DFT results

When BaMgSi (Pnma) (temperature: 60) is calculated with Boltzmann equation in the hybrid HSE06, the HSE06-BTE ⟨κl⟩ at 60 K is 28.17 W/m-K, the smallest eigenvalue of κ_lat (HSE06, phonon BTE, T = 60 K) is 19.17 W/m-K, the κL,max/κL,min at 60 K (HSE06, BTE) is 1.75, the mean frequency-normalised phonon linewidth at 60 K from HSE06 Boltzmann transport is 0.22 % and the proportion of lattice thermal conductivity due to interband phonon tunnelling at 60 K (Boltzmann transport, HSE06) is 0.11 %.

We ran HSE06 on In2Te2S (Cc) and found that its calculated band gap Eg is 2.01 eV.

We ran r²SCAN+rVV10 on palladous sulfate (C2/c) and found that its formation energy from the elements is -1.09 eV atom⁻¹.

When zinc-blende Ge0.5Si0.5 (F-43m) (temperature: 300, mass of: Si, mass: 72.6) is calculated with Boltzmann equation in r²SCAN+rVV10, with Si's mass set to 72.6, the average lattice thermal conductivity at 300 K (BTE, r2SCAN) with the atomic mass of one element changed is 79.36 W/m-K, the largest eigenvalue of κ_lat (r2SCAN, phonon BTE, T = 300 K, one element's mass altered) is 79.36 W/m-K, the lowest directional κL at 300 K (r2SCAN, phonon BTE, mass of one element altered) is 79.36 W/m-K, the ratio of maximum to minimum directional lattice thermal conductivity at 300 K from the Boltzmann transport equation with r2SCAN and an altered atomic mass for one element is 1.00, the isotopically pure average lattice thermal conductivity at 300 K (r2SCAN, BTE, one element's mass changed) is 87.81 W/m-K and the average phonon linewidth-to-frequency ratio at 300 K from the r2SCAN Boltzmann transport equation with the mass of one element modified is 0.40 %.

When MgZn2BeO4 (I-42m) is calculated with Boltzmann equation in r²SCAN, the relative coherence contribution to the lattice thermal conductivity at 300 K (BTE, r2SCAN) is 1.12 %, the anisotropy factor κ_lat(max)/κ_lat(min) at T = 300 K from the BTE with the r2SCAN meta-GGA is 1.15, the minimum principal component of κph(300 K) from the BTE at the r²SCAN level is 26.21 W/m-K, the r2SCAN Boltzmann-equation mean phonon linewidth relative to frequency at 300 K is 0.72 %, the mean κ_lat at T = 300 K obtained by solving the phonon Boltzmann equation with r2SCAN force constants is 28.88 W/m-K and the r²SCAN κl,avg at T = 300 K and grain size d = 20 nm is 8.09 W/m-K.

When the (210) rock-salt stannous telluride surface (Fm-3m) is calculated with r²SCAN+rVV10, the surface energy per unit area is 0.39 J/m2.

When NiRhBe2 (Fm-3m) is calculated with r²SCAN, the crystallographic density Dx is 7.75 g cm⁻³, the decomposition energy (negative if stable) is -18 meV/atom, the cohesive energy of the solid is 5.03 eV atom⁻¹ and the electronic DOS g(EF) is 0.27 per eV per atom.

When the (111) Hf6Os7Al16 surface (Fm-3m) is calculated with r²SCAN, the surface energy per unit area is 2.00 J/m2.

When the (210) ordered Hf0.5Ti0.5N surface (P4/mmm) is calculated with r²SCAN+rVV10, the surface energy per unit area is 2.35 J/m2.

We ran Boltzmann equation in r²SCAN+rVV10 on iron thioaluminate (P-3m1) (remark: without scattering by spins) and found that its maximum-to-minimum directional phonon thermal conductivity ratio at 300 K from vdW-corrected r²SCAN is 5.28, its minimum principal component of κph(300 K) from the BTE at the r²SCAN level is 2.09 W/m-K and its mean κ_lat at T = 300 K obtained by solving the phonon Boltzmann equation with r2SCAN force constants is 8.06 W/m-K.

When gamma-iron(II) orthosilicate is calculated with r²SCAN+U, the crystallographic density Dx is 4.82 g cm⁻³ and the decomposition energy (negative if stable) is 16 meV/atom. Experimentally, it has a density of 4.848 g/cm³ (γ, spinel type, X-ray density).

We ran r²SCAN on PbHfS3 (Pnma) (temperature: 300, carriers: electrons, doping: 19) and found that its electron drift mobility along the second-best axis at T = 300 K from AMSET is 22 cm²/Vs, its POP share of the total electron scattering rate at 300 K (pure crystal) is 97 %, its inverse electron lifetime due to polar phonons in the impurity-free crystal at 300 K is 128.9 per ps, its μe (n = 10¹⁹ cm⁻³, 300 K, AMSET) is 17 cm²/Vs, its σ (AMSET, ne = 10¹⁹ cm⁻³, T = 300 K) is 28 S/cm and its (S²σ)_max along the best-performing axis (n-type, T = 300 K, AMSET) is 9.8 μW/(cm K²).

We ran optB86b-vdW on Y6C2N (C2/m) and found that its crystallographic density Dx is 4.84 g cm⁻³.

When Na3Ba2Si2 (C2/m) is calculated with r²SCAN, the formation energy from the elements is -0.17 eV atom⁻¹.

We ran r²SCAN on the (102) UNi2Si2 surface (I4/mmm) and found that its E_vac − EF is 3.69 eV.

We ran r²SCAN+rVV10 on Sc2SiSe (I41/amd) and found that its magnetic moment is 0.00 μ_B/atom.

When YMn2O5 (Pbam) is calculated with r²SCAN, the maximum local moment m_max is 3.15 μ_B, the spontaneous magnetization is 0.00 T and the E(lowest non-FM order) − E(FM) is -31 meV per magnetic atom. When YMn2O5 (phase not stated) is measured, the ordered moment is 3.25 μB (for Mn, 4.2 K, Mn3+ site, helical order, neutron diffraction).

When ordered Hg0.5Zn0.5GeAs2 (I-4) (temperature: 300) is calculated with HSE06+D3, the κph at 300 K along the most thermally conductive direction, from the BTE at the HSE06 level is 6.32 W/m-K, the mean lattice contribution to the thermal conductivity at 300 K with all elements monoisotopic (Boltzmann equation, HSE06) is 6.08 W/m-K, the fractional four-phonon scattering rate Γ4/Γ_tot of heat-carrying phonons at 300 K from the HSE06 Boltzmann transport equation (BTE) is 14.7 %, the phonon mean free path at 50% cumulative lattice thermal conductivity at 300 K (BTE, HSE06) is 136.8 nm, the BTE-calculated a-axis lattice thermal conductivity κL at T = 300 K at the HSE06 level is 6.32 W/m-K and the bb component of the lattice thermal conductivity tensor at 300 K (BTE with HSE06 force constants) is 6.32 W/m-K.

When LiBO2 (I-42d) is calculated with TASK, the calculated difference between the minimum direct gap and the fundamental gap with the TASK functional is 0.14 eV.

We ran r²SCAN, intrinsic part, bands filled at 300 K on ScSe3 (Cmcm) and found that its r2SCAN SHC is 64 ħ/e S/cm and its r2SCAN spin Hall conductivity with spin polarization parallel to the spin current is 86 ħ/e S/cm.

We ran phonons alone in r²SCAN, at 300 K on Rb2Au3Pb (Pmma) and found that its electron MFP at 300 K from r²SCAN is 3.8 nm.

We ran r²SCAN with the gap of HSE06, with independent particles on NiGeO3 (R-3) and found that its film extinction coefficient at 193 nm is 0.23 and its film refractive index at 193 nm is 2.29.

When ordered CdGeAs1.5P0.5 (C2) (temperature: 300, mass of: Ge, mass: 118.7) is calculated with Boltzmann equation in r²SCAN+rVV10, with Ge's mass set to 118.7, the off-diagonal share of the phonon thermal conductivity at 300 K from r2SCAN Boltzmann transport with one atomic species assigned a different mass is 1.00 %, the r2SCAN BTE 4ph share of heat-carrying phonon scattering at T = 300 K with mass substitution on one element is 15.0 %, the mean free path Λ50 at which the normalized cumulative κ_lat reaches 0.5 (r²SCAN BTE, one element's mass modified, T = 300 K) is 231.1 nm, the r2SCAN phonon thermal conductivity in the a direction at 300 K from Boltzmann transport theory with one element's mass artificially altered is 7.96 W/m-K, the b-direction κph at 300 K from the Peierls–Boltzmann equation at the r²SCAN level, with one element assigned a different atomic mass is 8.43 W/m-K and the r²SCAN Boltzmann transport lattice thermal conductivity κ_lat along c at 300 K with an artificial mass for one element is 8.24 W/m-K.

When ordered Cr2Ga0.5Al0.5C (P-6m2) is calculated with r²SCAN, the shear modulus is 127 GPa and the Young's modulus (Y) is 304 GPa.

We ran r²SCAN on Ge3Te4 (Cmmm) and found that its atomic volume is 27.9 A^3/atom.

When triclinic cupric tungstate (P-1) is calculated with HSE06, on the structure from r²SCAN+U, the electronic part of the relative permittivity (εel) is 4.87. When it is measured, the electronic permittivity is 4.5 (along c, fit to index dispersion from interference fringes).

When TlGdW2O8 (C2/c) is calculated with r²SCAN+U, the bulk modulus B0 is 104 GPa.

We ran r²SCAN+rVV10 on the (0001) YBi3Te6 surface (R3m) and found that its surface energy per unit area is 0.17 J/m2.

We ran HSE06 on RbCO2N3 (Pm) and found that its magnetic moment is 0.00 μ_B/atom.

We ran phonons alone in r²SCAN, at 300 K on Ho2GaSe (Cmcm) and found that its electron MFP at 300 K (r²SCAN, incl. SOC correction if any) is 6.9 nm and its phonon-limited electrical resistivity at 300 K is 37.93 uOhm cm.

When the (40-1) WOI2Br surface (C2/m) is calculated with r²SCAN, the surface energy per unit area is 0.04 J/m2.

We ran r²SCANh on AlTa2O6 (Cmmm) and found that its magnetic moment is 0.00 μ_B/atom.